Simulation summary

Calculations on TlAg (space group No. 123) (on the lattice of AgCd) with PET-OMat-S (machine-learned potential) (remark: doubtful: it relaxed to a cell whose proportions differ from the given one's by over 8%) yield a shear modulus (Hill average) of 17.50 GPa, a Young's modulus (Hill average) of 49.75 GPa, an elastic constant C11 of 146.4 GPa, an elastic constant C12 of 99.88 GPa, an elastic constant C13 of 86.83 GPa and an elastic constant C33 of 123.6 GPa.
Calculations on AlRhTi (space group No. 156) with MACE-MPA-0 (machine-learned potential) yield a shear modulus (Hill average) of 30.81 GPa, a Young's modulus (Hill average) of 83.84 GPa, an elastic constant C11 of 155.8 GPa, an elastic constant C12 of 56.45 GPa, an elastic constant C13 of 66.26 GPa and an elastic constant C33 of 227.8 GPa.
Calculations on NaSbTe₂ (space group No. 123) with PBE yield a shear modulus (Hill average) of 13.64 GPa, a Young's modulus (Hill average) of 36.45 GPa and a Poisson's ratio (Hill average) of 0.336.
With PBE, we obtain for WSiO₄ (space group No. 119) a shear modulus (Hill average) of 26.28 GPa, a Young's modulus (Hill average) of 69.89 GPa, a highest zone-centre vibration of the computed cell of 1115 cm⁻¹ and a Poisson's ratio (Hill average) of 0.330.
With PET-OMat-S (machine-learned potential), we obtain for ordered In₀.₂₅Ga₀.₇₅Sb (space group No. 38) a shear modulus (Hill average) of 24.10 GPa and a Young's modulus (Hill average) of 60.58 GPa.
Calculations on SnNaP (space group No. 186) with PBE yield a shear modulus (Hill average) of 17.34 GPa, a Young's modulus (Hill average) of 43.23 GPa, an elastic constant C11 of 72.12 GPa, an elastic constant C12 of 14.50 GPa and an elastic constant C13 of 13.67 GPa.
With GFN1-xTB (tight binding), we obtain for face-centered cubic silver a shear modulus (Hill average) of 23.27 GPa, a Young's modulus (Hill average) of 65.29 GPa, an elastic constant C11 of 131.7 GPa, an elastic constant C12 of 102.5 GPa, an elastic constant C44 of 31.78 GPa and a Poisson's ratio (Hill average) of 0.403. In the lab, it shows a shear modulus of 30.3 GPa (293 K, isotropic aggregate), a Young's modulus of 82.7 GPa (isotropic), a C11 of 124 GPa (single crystal, 300 K), a C12 of 89.7 GPa (single crystal, 293 K, isothermal), a C44 of 45.3 GPa (single crystal, 298 K) and a Poisson's ratio of 0.37 (fcc, 298 K).
With PET-MAD-S 1.6 (machine-learned potential), we obtain for Nb₂Zr₃C₅ (space group No. 139) a shear modulus (Hill average) of 167.3 GPa, a Young's modulus (Hill average) of 405.0 GPa, an elastic constant C11 of 446.9 GPa, an elastic constant C12 of 163.7 GPa, an elastic constant C13 of 85.92 GPa and an elastic constant C33 of 533.9 GPa.